Simulation summary

r²SCAN gives CsBaCoFeO4 (C2/m, monoclinic) a calculated direct gap Eg^dir of 0.94 eV.

r²SCAN gives double perovskite Ba2InTaO6 a volume per atom of 14.3 Å³ per atom.

r2SCAN+D3 gives Mg(H5O2)F3·4H2O (P-1, triclinic) a crystal density of 1.74 g cm⁻³.

r2SCAN+U gives Sr3Mn2O8 (R-3m, rhombohedral) a formation energy of -2.44 eV/atom.

PBE gives HfBe (Pm-3m, cubic) a formation energy of -0.08 eV/atom.

r²SCAN predicts that CuCrS2 (R3m) has a volume per atom of 16.3 Å³ per atom. As measured, it has a volume of 16.35 Å³/atom (300 K, diffraction).

r2SCAN+rVV10 fit to orders, mean field gives K2AgFeBr6 (P2_1/c, monoclinic) (transition: Néel) a molecular-field Néel point (fit to ordered spin states) of 116 K.

r²SCAN gives LiAl2B2 (R-3m, rhombohedral) a crystal density of 2.29 g cm⁻³, a cohesive energy (E_coh) of 4.32 eV/atom and an electronic DOS g(EF) of 0.232 per eV per atom.